First-principles data

According to r2SCAN, Rh4SbAs3Se4 in R3, no. 146 has a m_e* of 0.49 m0.
According to rVV10, Zr2VSe6 in P-31m, no. 162 has a magnetic moment of 0.1 μB per atom.
At the PBEsol level, PtMoHf2 in Fm-3m, no. 225 shows a lowest q = 0 optical phonon frequency ν_opt (minus sign if imaginary) of 135.5 1/cm.
According to vdW-DF3-opt2, CaHOF in R3m, no. 160 ((0001) biaxial strain, ε = +1.6%) has a calculated direct gap E_g,dir of 4.694 eV.
According to HISS+SOC, MoW2Ta2 in I4mm, no. 107 has an electronic density of states near the Fermi level (within about 0.2 eV) of 0.423 states/eV per atom.
According to PBEsol, Al2MoTi2 in C2/m, no. 12 has an electronic density of states near the Fermi level (within about 0.2 eV) of 0.688 states/eV per atom, a G_VRH of 72.42 GPa, a VRH Young's modulus of 185.0 GPa, a Drude ħω_p (rms average over x, y and z) of 3.277 eV, an orientation-averaged ρλ product of 15.30 10⁻¹⁶ Ω m² and a polycrystalline Poisson's ratio ν (Hill average) of 0.277.
At the HSE06 level, In2AlBi3 in Cm (on the lattice of In2AlSb3) shows a calculated band gap E_g of 0.0 eV.
According to PBEsol, Cd4SeSPo2 in I-4, no. 82 (remark: without LO-TO splitting) has a highest-frequency Γ mode without LO–TO splitting of 256 1/cm.
According to AM05, SrRuO3 in I4/mcm (+2% uniaxial strain along [001]) has an electronic density of states near the Fermi level (within about 0.2 eV) of 0.570 states/eV per atom, a spin polarization P close to the Fermi level of -10.98 % and a largest atomic spin magnetic moment of 1.103 μ_B. As measured, SrRuO3 (Pnma) has an ordered moment of 1.4 μB (for Ru, at a low temperature, by neutron diffraction, on a powder).
At the PET-OMat-S (machine-learned potential) level, BaSiN2 in I-42d, no. 122 (remark: without LO-TO splitting) shows a highest-frequency Γ mode without LO–TO splitting of 934 1/cm.
At the N12 level, cubic diamond (carbon) ([001]–[110] shear strain: +3.38%) shows a lowest q = 0 optical phonon frequency ν_opt (minus sign if imaginary) of 1252 1/cm, a relative permittivity ε_r (electronic contribution, averaged over directions) of 6.485 and a n_∞ (orientational average) of 2.547. In the lab, unstrained C (Fd-3m) shows a refractive index of 2.4173 (at 589.3 nm). In the lab, unstrained C (diamond, Fd-3m) shows an electronic permittivity of 5.66 (square of optical refractive index).
According to PBEsol, Co3Pt2 in R-3m, no. 166 (using the Pt2Cu3 cell parameters) has a lowest q = 0 optical phonon frequency ν_opt (minus sign if imaginary) of 56.18 1/cm.
At the HSE06 level, PdLaSi in P-6m2, no. 187 (ε = +2.4% along [1-100], all other strain components zero) shows an electronic density of states near the Fermi level (within about 0.2 eV) of 0.595 states/eV per atom, an average band velocity magnitude at E_F of 4.829 10⁵ m/s, an elastic strain energy of 6.245 meV atom⁻¹ and a uniaxial stress σ (positive in tension) of 3.383 GPa.
At the PET-OMAD-S (machine-learned potential) level, magnesium oxide in P4_2/mnm, no. 136 shows a V/N of 12 Å3/atom. When MgO (Fm-3m) is measured, the volume is 9.33 Å³/atom (diffraction).
At the HSEsol level, MoZr3Hf2N6 in P-62m, no. 189 shows an electronic density of states near the Fermi level (within about 0.4 eV) of 0.281 states/eV per atom.
According to r2SCAN, AgCuTi4Zr6 in I4/mmm, no. 139 has a V/N of 20 Å3/atom.